Formula; Space group; System; Theory; Remark; Result; experiment
Li3LaAt6; C2; neutral At vacancy (site 3 of 3), 30-atom cell; DFT-PBEsol; -; "total spin magnetic moment of the cell 1 μB; maximum atom-resolved spin moment 0.237 μB"; -
BaMnCoP2; I-4m2; -; r2SCAN+rVV10; doubtful: it includes the strain energy of another functional's geometry; formation energy from the elements -0.9 eV/atom; -
Ta5GaSi2; I4/mcm; neutral Ga vacancy, 32-atom cell, from the pure elements; DFT-r2SCAN; -; E_form 4.4 eV; -
ordered Ta₀.₅Nb₁.₅C; Pmn2₁; -; DFT-PBEsol; -; softest optical mode frequency at q = 0 (negative if unstable) 93.04 cm^-1; -
Sr2MgS3; P-3m1; -; DFT-HSE06; -; average electron effective mass 0.42 m₀; -
BaGaSnH; P3m1; (112̄0) slab, 9.0 Å thick film; DFT-r2SCAN; -; calculated direct band gap 0.700 eV; -
WMnNi₂; I4/mmm; -; DFT-PBEsol; -; "density of states N(E) averaged over approximately EF ± 0.2 eV 0.771 states/eV per atom; mean Fermi velocity ⟨vF⟩ 3.169 10⁵ m/s; spin polarization P close to the Fermi level -19.98 %; G_VRH 112.9 GPa; Young's modulus E in the Hill approximation 295.4 GPa; C11 322.1 GPa"; -
La9CoNi2Bi3; P-3m1; -; DFT-r2SCAN; doubtful: the cell and its end members may not have kept one structure; formation energy referenced to the Pm3̄m phases of La₃CoBi and La₃NiBi 0.454 meV/atom; -
InRuCo₂C; Cmmm; -; DFT-r2SCAN; -; net magnetization 0.3 μB per atom; -
Ir₄Co₅; I4/mmm; -; DFT-HSE06; -; net magnetization 1.3 μB per atom; -
TiAgIn; -; (112̄0) thin film, thickness ≈ 9 Å, Au substituted for the outermost Ag; HSE12s; -; density of states N(E) averaged over approximately EF ± 0.2 eV 0.757 states/eV per atom; -
Ca₆YSe₈; Fm3̄m; neutral V(Se) center (6-fold site), 30-atom simulation cell, with respect to the elemental phases; MS1; doubtful: it includes the strain energy of another functional's geometry; E_form 1.5 eV; -
TiNbNi₂Zn₂; -; (101̄0) thin film, thickness ≈ 15 Å, Co substituted for the outermost Ni; DFT-HSE06; -; "density of states N(E) averaged over approximately EF ± 0.2 eV 0.411 states/eV per atom; spin polarization P close to the Fermi level 0.55 %; maximum atom-resolved spin moment 1.858 μB"; -
BaSb2Al2O7; R32; -; DFT-HSE06; -; formation energy from the elements -2.5 eV/atom; -
monoclinic Cu₂GeS₃; -; -; MACE-MPA-0 (machine-learned potential); -; formation energy from the elements -0.3 eV/atom; formation enthalpy -214 kJ/mol (by electromotive force measurements)
GeSb₂Se₂Te₂; Cm; As(Te) center (next to 3 Sb), 1 in every 12 substituted; rMS-RPBEl; doubtful: it includes the strain energy of another functional's geometry; substitutional energy 0.3 eV; -